Calculated properties

Task: estimate the DFT-PBEsol result for rock-salt CaS [Fm-3m] (-0.8% biaxial strain in the (111) plane).
Answer: lowest zone-centre optic mode frequency (negative when imaginary) 235.1 cm-1, lattice thermal conductivity (κxx + κyy + κzz)/3 at 300 K 29.84 W m⁻¹ K⁻¹, phonon thermal conductivity κph in the plane normal to c at 300 K 29.83 W m⁻¹ K⁻¹, κph ∥ c at 300 K 29.87 W m⁻¹ K⁻¹ and directionally averaged lattice thermal conductivity at 300 K without isotope scattering 32.13 W m⁻¹ K⁻¹

Task: estimate the LAK result for AlBNAs [No. 160] (+0.8% biaxial strain parallel to (10-10)).
Answer: average volume per atom 12.8 A^3/atom

Q: What does DFT-PBEsol give for rock-salt HfC [Fm-3m] (-3% uniaxial strain along [001])?
A: The lowest zone-centre optic mode frequency (negative when imaginary) is 426.7 cm-1, the phonon-limited in-plane resistivity ρab at 300 K is 12.75 μΩ·cm, the c-axis electron-phonon resistivity at 300 K is 11.17 μΩ·cm, the e-ph coupling constant is 0.169 and the electron mean free path λ (300 K) is 26.55 nm.
Experiment gives unstrained HfC (Fm-3m) a resistivity of 37 μΩ cm (298 K) and a resistivity of 37 μΩ cm (295 K, handbook value).

Task: estimate the DFT-PBEsol result for Sn2Cu [No. 164].
Answer: enthalpy of formation 0.07 eV per atom

Q: What does DFT (LDA) give for NiSi3P4 [No. 121] (biaxially strained by -4.5% in the (001) plane, cell otherwise fixed)?
A: The strain-induced change in total energy is 63.53 meV/atom and the mean in-plane stress (negative in compression) is -14.85 GPa.

Task: estimate the GFN1-xTB (tight binding) result for zinc-blende SnGe (biaxially strained by +3% in the (001) plane, cell otherwise fixed).
Answer: strain-induced change in total energy 20.92 meV/atom and mean in-plane stress (negative in compression) 3.698 GPa

Task: estimate the PET-OMAD-S (machine-learned potential) result for L10 TiAl (at p = 8 GPa).
Answer: average volume per atom 14.8 A^3/atom

Task: estimate the PBE+D3(BJ) result for β-LiAl [No. 227] (+1% strain applied along the [110] axis).
Answer: average volume per atom 15.3 A^3/atom

Q: What does DFT-PBEsol give for hexagonal MoP (at p = 16 GPa)?
A: The relative volume variation is -5.838 %.

Task: estimate the DFT (LDA) result for TaW3 [No. 225].
Answer: average volume per atom 15.7 A^3/atom

Task: estimate the DFT-PBEsol result for RhPtRuAl3 [No. 99].
Answer: calculated bandgap 0.00 eV

Task: estimate the HSE06@PBE result for löllingite-type RuAs2 (at p = 2 GPa).
Answer: calculated bandgap 0.93 eV
Experiment gives RuAs2 (Pnnm) at ambient pressure an optical gap of 0.8 eV (powder, 295 K, approximate, diffuse reflectance).

Task: estimate the DFT-r2SCAN result for Ta2VN3 [P-62m] (remark: without LO-TO splitting).
Answer: highest-frequency Γ mode without LO–TO splitting 709 cm-1

Q: What does PET-OMat-S (machine-learned potential) give for CdIn [Fd-3m]?
A: The average volume per atom is 25.7 A^3/atom.

Q: What does PET-OMAD-S (machine-learned potential) give for KYO2 [No. 166] (lattice fixed to that of KLaO2)?
A: The B0 is 45 GPa.

Q: What does GFN1-xTB (tight binding) give for InB3N4 [No. 215] (remark: without LO-TO splitting)?
A: The highest-frequency Γ mode without LO–TO splitting is 892 cm-1.

Q: What does MACE-MPA-0 (machine-learned potential) give for NbTa2VC4 [No. 123]?
A: The stiffness matrix element C44 is 162.8 GPa, the Poisson's ratio (Hill) is 0.253, the longitudinal wave velocity of the polycrystalline aggregate is 7.581 km/s, the polycrystalline transverse sound velocity is 4.360 km/s and the ΘD (elastic) is 653.0 K.

Task: estimate the DFT-PBEsol result for wurtzite MgO [No. 186].
Answer: G_Hill 41.30 GPa, VRH Young's modulus 110.6 GPa, highest zone-center phonon frequency of the computed cell 543.3 cm-1, Poisson's ratio (Hill) 0.339, longitudinal wave velocity of the polycrystalline aggregate 7.738 km/s and polycrystalline transverse sound velocity 3.821 km/s
Experimentally, MgO (Fm-3m) has a shear modulus of 132 GPa (ceramic, 298 K, extrapolated to zero porosity). Experimentally, MgO (cubic, Fm-3m) has a Young's modulus of 320 GPa. Experimentally, MgO (phase not stated) has a Poisson's ratio of 0.18 (zero pressure). Experimentally, MgO (rock salt, Fm-3m) has a longitudinal speed of sound of 9.699 km/s (298 K, Hill average of single-crystal elastic constants, ultrasonic pulse) and a transverse speed of sound of 6.049 km/s (300 K, Hill average of single-crystal elastic constants, ultrasonic pulse).

Q: What does DFT-PBE give for HfZrTi2N4 [No. 99] (remark: doubtful: it includes the strain energy of another functional's geometry)?
A: The enthalpy of formation is -1.71 eV per atom.

Q: What does PBE+rVV10L give for cubic BP (at p = 20 GPa)?
A: The average volume per atom is 10.6 A^3/atom.
As measured, BP (F-43m) at ambient pressure has a volume of 11.77 Å³/atom (diffraction).

Task: estimate the DFT-PBEsol result for bcc Ta (-0.5% biaxial strain parallel to (001)).
Answer: average volume per atom 17.6 A^3/atom
When unstrained Ta (Im-3m) is measured, the volume is 18.01 Å³/atom (diffraction).

Task: estimate the DFT-r2SCAN result for zinc-blende ZnS (+1% strain applied along the [110] axis).
Answer: reciprocal of the direction-averaged inverse hole effective mass 0.399 m₀, strain-induced change in total energy 0.520 meV/atom and σ_uniaxial (tensile > 0) 0.926 GPa
Experiment gives unstrained ZnS (zincblende, F-43m) a hole mass of 0.59 m_e (300 K).

Task: estimate the DFT-PBEsol result for CaPt5 [No. 191].
Answer: average volume per atom 17.8 A^3/atom

Q: What does PET-OMat-S (machine-learned potential) give for HfTi2C2N [No. 164]?
A: The stiffness matrix element C44 is 171.3 GPa, the Poisson's ratio (Hill) is 0.220, the longitudinal wave velocity of the polycrystalline aggregate is 7.681 km/s, the polycrystalline transverse sound velocity is 4.605 km/s and the ΘD (elastic) is 686.4 K.